First-principles data

FeAl2O4 spinel, neutral vacancy on the Fe sublattice, 28 atoms/cell by PBE (remark: doubtful: the average over energy may be far from the value at the Fermi level itself, and can even change the other way) → DOS near EF (about ±0.4 eV) 0.190 states/eV per atom, spin polarisation near the Fermi level -44.85 %
CaFCl (P3m1), sheet, 1 layer by GLLB-SC → reciprocal of the direction-averaged inverse hole effective mass 1.779 m0
zinc-blende Si0.5Ge0.5 (F-43m, #216), (110) surface plane, 7.8 Å thick hydrogen-passivated film by rSCAN → electron affinity 3.29 eV
GaAl2N3 (P3m1, #156), Sc incorporated on the Al sublattice (site 3 of 4), 1/16 substitution by PBE → theoretical largest gap near EF 3.141 eV, theoretical HOMO-LUMO gap 3.141 eV; vs expt.: GaAl2N3 (alloy, P63mc): band gap = 4.87 eV (film, optical transmittance and reflectance)
ZrGeSi4N8 (Pm, #6) by GFN1-xTB (tight binding) → VRH shear modulus G 48.81 GPa, modulus of elasticity (Hill average) 129.7 GPa, highest Γ-point phonon frequency of the simulation cell 995.9 1/cm, isotropic Poisson ratio (VRH) 0.329, polycrystalline longitudinal sound velocity 7.051 km s⁻¹, isotropic aggregate VS 3.562 km s⁻¹
Y4P2S3 (P-6m2, #187), Cl incorporated on the S sublattice, 1/9 substitution by PBE (remark: doubtful: it includes the strain energy of another functional's geometry) → energy of substitution 0.07 eV
D019 Fe3Ge (P63/mmc), (0001) surface, 8.3 Å film by PBEsol → DOS near EF (about ±0.2 eV) 0.800 states/eV per atom, spin polarisation near the Fermi level -22.16 %, highest spin moment of any atom 2.230 μ_B
Si3CGe2 (Cm, #8), B incorporated on the C sublattice (site 2 of 2), 1/6 substitution by PBEsol → energy of substitution -0.71 eV
HgZnO2 (P3m1), (11-20) surface, 3.4 Å film by PBE → IP 6.05 eV
FeCoSi4 (R-3m), (11-20) surface, 7.6 Å film by PBE (remark: doubtful) → surface energy γ 1.60 J/m²
sinoite (Si2N2O) by PBE → V/N 12.2 Å³ per atom; vs expt.: volume = 11.81 Å³/atom (diffraction)
Y2HfO5 (Cmcm), (001) surface, 16.3 Å film by HSE06@PBE → theoretical band gap 4.54 eV
ZrTiN2 (P-6m2), (11-20) surface, 9.1 Å film by r2SCAN → mean nearest-neighbor separation 2.088 Å, extent of the slab's atomic coordinates along the surface normal 7.762 Å, min. internuclear distance 1.965 Å
Zr2Si (I4/mcm), (101) surface, 10.3 Å film by RPBE → DOS near EF (about ±0.2 eV) 0.749 states/eV per atom
Li2TaNbO6 (R3), Ti substituting for Ta, 1 in 4 by LDA → a-axis length 5.065 Å, cell length c 13.67 Å, doped-site bond distance d_avg, averaged over the 6 nearest neighbours 1.955 Å, change in cell volume per atom -0.619 %
ordered In0.5Ga0.5Sb (P3m1, #156), (11-20) surface plane, 8.9 Å thick film by r²SCAN+D3(BJ) → IP 4.96 eV